Simulation summary

OFR2 predicts that Mn2OsN in P-6m2, hexagonal has a volumetric mass density of 13.14 g/cm^3 and an electronic density of states at the Fermi level N(E_F) of 0.77 per eV per atom.
DFT (r2SCAN) gives Y4HgMo3O16 in P2/c an atomic volume of 13 Å3/atom.
Boltzmann equation in the hybrid HSE06 predicts that BeZn2GeP2Se2 in P-4m2 (temperature: 300) has an average lattice thermal conductivity at 300 K from the Boltzmann transport equation (HSE06) of 27.75 W m⁻¹ K⁻¹, a lowest directional lattice thermal conductivity at 300 K from the Boltzmann transport equation with HSE06 of 19.06 W m⁻¹ K⁻¹, a ratio of maximum to minimum directional lattice thermal conductivity at 300 K from the Boltzmann transport equation with HSE06 of 1.68, a HSE06-BTE average phonon linewidth normalized by frequency at 300 K of 0.62 % and a coherence (tunnelling) conductivity normalised to total κ_L at 300 K (HSE06 + BTE) of 0.31 %.
DFT (r2SCAN) gives BaSrF4 in I41/amd a volumetric mass density of 4.64 g/cm^3, a formation energy ΔE_cp relative to the most competing phases of 14 meV/atom and a cohesive energy of 5.42 eV/atom.
r²SCAN+rVV10 gives V2Mo2O11 in R-3m an atomic volume of 14 Å3/atom.
r²SCAN+U gives FeAl3O6 in R3, rhombohedral a formation enthalpy of -2.9 eV/atom.
DFT (r2SCAN) predicts that TlSe-type thallium indium disulfide has an incompressibility of 28 GPa.
DFT (r2SCAN) gives MgCu3 in Pm-3m, cubic an incompressibility of 112 GPa.
DFT (r2SCAN) predicts that ordered In0.75Al1.25O3 in Ia-3d, cubic (temperature: 300) has a lattice thermal conductivity along [001] at 300 K obtained by solving the BTE with r2SCAN force constants of 3.38 W m⁻¹ K⁻¹.
a learned potential, at 300 K with vibrations, on a structure that the potential relaxed and DFT didn't predicts that SrRh2O4 in Pnma, orthorhombic has a volume at 300 K from a machine-learned potential including vibrational effects of 11.36 Å3/atom.
G0W0@r²SCAN predicts that LiSr6Al6SbO18 in R-3, rhombohedral (start: r²SCAN) has a lowest direct E_g^QP (G0W0 from r2SCAN) of 6.75 eV and a G₀W₀/r²SCAN gap difference E_g(direct) − E_g(fundamental) of 0.12 eV.
r²SCAN+rVV10 gives IrGe2 in Cmce, orthorhombic an atomic volume of 16 Å3/atom.
DFT (r2SCAN) predicts that NdAu2Al2 in P4/nmm, tetragonal (remark: 4f moments left out) has a magnetic moment of 0.0 Bohr magnetons per atom.
DFT (r2SCAN) predicts that the (10-10) surface of CoAl6Si2 in P-62m (no spin) has a work function of 4.1 eV.
DFT (r2SCAN) predicts that DyFe2Co9 in P4/mbm, tetragonal has an atomic volume of 12 Å3/atom.
DFT (r2SCAN) predicts that calcium peroxide in P42/mnm, tetragonal has a calculated direct band gap of 4.06 eV.
DFT (r2SCAN) predicts that MnCo2Ga3 in P4/mmm has an atomic volume of 12 Å3/atom.
DFT (r2SCAN) gives SrMg2Si2O7 in Cmcm, orthorhombic a volumetric mass density of 3.14 g/cm^3, a formation energy ΔE_cp relative to the most competing phases of 31 meV/atom and a cohesive energy of 6.00 eV/atom.
DFT (r2SCAN) gives MgMnB4 in Cmmm, orthorhombic a magnetic moment of 0.0 Bohr magnetons per atom.
DFT (r2SCAN) predicts that FeNi2 in I4/mmm, tetragonal has a maximum local moment m_max of 2.97 Bohr magnetons, a saturation magnetisation μ_0M_s of 1.51 T, an abs(P(E_F)) of 54 % and a ferromagnetic stabilization energy relative to the lowest competing magnetic order of 52 meV per magnetic atom. Experiment gives FeNi2 (alloy, Fm-3m) a saturation moment per atom of 1.444 μB (2 K, SQUID).
DFT (r2SCAN) predicts that wurtzite zinc oxide in P63mc, hexagonal has a calculated direct band gap of 1.24 eV. In the lab, ZnO (P63mc) shows a band gap of 3.2 eV (bulk).
DFT (r2SCAN) predicts that rubidium peroxide in Immm, orthorhombic has a highest Γ-point phonon frequency without LO–TO splitting of 828 cm^-1, a position of the strongest Raman peak between 120 and 400 cm⁻¹ of 275 cm^-1, a Raman scattering efficiency of the strongest peak in the 120–400 cm⁻¹ range of 30.2 10⁻⁹ per cm and steradian, an integrated intensity of the strongest Raman peak between 120 and 400 cm⁻¹ relative to the whole spectrum of 19 % and a differential Raman cross-section per unit volume summed over all non-LO lines between 120 and 400 cm⁻¹ of 43.6 10⁻⁹ per cm and steradian. Experimentally, it has a highest zone-centre phonon of 782 cm⁻¹ (powder, Raman).
PBEsol+U, on the structure from r²SCAN+U, of the electrons alone, at long wavelengths predicts that vanadium dioxide(M1) in P21/c, monoclinic has a refractive index of 3.244 and a linear birefringence of 0.250. In the lab, it shows a refractive index of 2.51 (at 630 nm).
r²SCAN+rVV10 gives RhIrIn2 in Fm-3m, cubic a formation enthalpy of -0.3 eV/atom.